When the copper lithium antimonide CuLi₂Sb (Fm3̄m) is calculated with r2SCAN, the heat of formation is -0.30 eV per atom.

We ran PET-OMat-S (machine-learned potential) on the strontium cadmium phosphide Sr₂CdP₂ (Ibam) and found that its lowest ω_opt(Γ) (< 0 if imaginary) is 70.62 1/cm.

We ran PET-OMat-S (machine-learned potential) on PbSiGe₂ (R3m) (remark: without LO-TO splitting) and found that its highest Γ-point phonon frequency is 347 1/cm.

When LiCrO2 (C2/m) is calculated with PET-OMat-S (machine-learned potential) (remark: doubtful), the volume is 9.2 Å^3/atom. Measurements on LiCrO2 (R-3m) find a volume of 8.76 Å³/atom (diffraction).

When Ba2ZrTiO6 (Fm-3m) (started as Fm-3m) is calculated with AM05, the calculated energy band gap is 2.31 eV. Measurements on Ba2ZrTiO6 (alloy, Pm-3m) find a band gap of 3.3 eV (diffuse reflectance).

When the Mn-Fe-Pt-Ni compound MnFePtNi₅ (Pmmm) is calculated with SevenNet-0 (machine-learned potential), the lowest ω_opt(Γ) (< 0 if imaginary) is 79.85 1/cm.

We ran rev-vdW-DF2 on the tin cadmium oxide SnCdO₂ (Cmc2₁) and found that its harmonic average of the effective mass of holes over crystal directions is 0.607 m₀.

When La5YO9 (P3m1) is calculated with PBE (remark: doubtful), the harmonic average of the effective mass of holes over crystal directions is 4.497 m₀.

When silica (Pna2₁) is calculated with SevenNet-0 (machine-learned potential), the bulk elastic modulus is 20 GPa. Experimentally, SiO2 (amorphous) has a bulk modulus of 36 GPa (adiabatic).

When ordered W₀.₅Mo₀.₅O₃ (Cmm2) is calculated with PBE (remark: doubtful), the conduction-band effective mass is 0.43 m₀.

When GeSi2N4 (Imma) (-1.6% biaxial strain in the (001) plane) is calculated with PBE, the mean in-plane stress (negative in compression) is -8.692 GPa.

When the Nb-Mn-Al compound NbMn₂Al (Fm3̄m) (treated as non-magnetic) is calculated with WC, the electronic density of states near the Fermi level (within about 0.4 eV) is 1.337 states/eV per atom.

We ran AM05 on the lead zirconium ruthenium oxide Pb₂ZrRuO₆ (P4/mmm) and found that its net magnetic moment μ is 0.16 μB/atom.

When the tantalum tungsten nitride Ta₂W₃N₅ (P6̄m2) is calculated with rSCAN, the electronic density of states near the Fermi level (within about 0.2 eV) is 0.338 states/eV per atom.

When wurtzite magnesium telluride is calculated with PBE, the elastic stiffness c33 is 55.64 GPa and the elastic stiffness c44 is 10.59 GPa.

When the Fe-Co-Ag-Pb compound FeCoAgPb (F4̄3m) (at 6 GPa) is calculated with PBE, the net magnetic moment μ is 1.02 μB/atom.

When 6H-cadmium iodide (P3m1) is calculated with LDA, the calculated direct band gap is 2.383 eV. In the lab, CdI2 (P63mc) shows a smallest direct gap of 3.8 eV (at an unstated temperature, by optical reflectivity, on a single crystal).

When TiW (P21/m) (+1.5% biaxial strain in the (001) plane) is calculated with PET-MAD-S 1.6 (machine-learned potential), the volume is 16.4 Å^3/atom.

We ran PBEsol on MnP-type NiSi (Pnma) (at 2 GPa) and found that its lattice constant a is 5.114 Å, its b lattice parameter is 3.319 Å, its c-axis length is 5.510 Å, its density ρ is 6.162 g/cc, its mean nearest-neighbor separation is 2.260 Å and its smallest first-neighbour distance of nickel is 2.260 Å. Experiment gives NiSi (Pnma) a = 5.182, b = 3.334, c = 5.619 Å (powder X-ray diffraction, on the paper's own axes). Experiment gives NiSi (Pnma) at ambient pressure a density of 5.93 g/cm³.

We ran GFN1-xTB (tight binding) on tungsten sulfoselenide (P6̄m2) (-1.5% strain applied along the [112̄0] axis) and found that its harmonic average of the effective mass of holes over crystal directions is 0.747 m₀, its strain energy per atom is 2.481 meV per atom and its uniaxial tensile stress (negative in compression) is -3.027 GPa.

We ran r2SCAN on ordered TaAs₀.₅P₀.₅ (Imm2) (-3% (001) biaxial strain, out-of-plane dimension fixed) and found that its electronic density of states near the Fermi level (within about 0.2 eV) is 0.114 states/eV per atom, its strain energy per atom is 50.89 meV per atom and its mean in-plane stress (negative in compression) is -17.48 GPa.

When InGaN2 (P3m1) (+1% biaxial strain in the (10-10) plane) is calculated with GFN1-xTB (tight binding), the lowest ω_opt(Γ) (< 0 if imaginary) is 79.59 1/cm.

When GeSiO4 (Cmmm) (-1.5% biaxial strain in the (001) plane) is calculated with PBE, the calculated energy band gap is 3.31 eV.

When cubic BTO (Pm3̄m) ((110) in-plane biaxial strain of +1.5%) is calculated with HSE06, the calculated direct band gap is 2.992 eV. In the lab, unstrained BaTiO3 (Pm-3m) shows a band gap of 3.41 eV (thermal gap from high-temperature equilibrium conductivity (above 600 C), conductivity minimum vs PO2).

When ordered Ge₀.₉Si₀.₁ (R3m) ((0001) in-plane biaxial strain of -3.6%) is calculated with PBEsol, the perpendicular strain ε⊥ along the (0001) normal is 1.489 %.

When the yttrium lead tantalum oxide YPb₂TaO₆ (Amm2) (+1.5% strain applied along the [010] axis) is calculated with PET-OMAD-S (machine-learned potential), the lowest ω_opt(Γ) (< 0 if imaginary) is 42.01 1/cm.

When Nb₂CN (Cmmm) (chemically ordered, P4/mmm) is calculated with PBEsol, the volume is 10.7 Å^3/atom.

When Ti2CrN3 (Immm) is calculated with PBEsol, the density ρ is 5.838 g/cc and the mean nearest-neighbor separation is 2.055 Å.

When TlSe-type thallium indium ditelluride (+2% (110) biaxial strain, out-of-plane dimension fixed) is calculated with LDA, the mean nearest-neighbor separation is 2.993 Å, the smallest first-neighbour distance of tellurium is 2.814 Å and the distance from tellurium to the furthest atom in its first coordination sphere is 2.818 Å.

When the gallium scandium oxide Ga₃ScO₆ (R3̄) (R3̄ chemical order, 50% hetero-pairs) is calculated with r²SCAN+D3(BJ), the heat of formation is -2.53 eV per atom.

When Hf3VCN3 (Amm2) (no spin) is calculated with PBE, the lattice constant a is 3.171 Å, the b lattice parameter is 8.970 Å, the c-axis length is 6.311 Å, the density ρ is 11.85 g/cc and the mean nearest-neighbor separation is 2.202 Å.

When rock-salt niobium nitride is calculated with rev-vdW-DF2 (remark: doubtful), the electronic density of states near the Fermi level (within about 0.2 eV) is 0.454 states/eV per atom.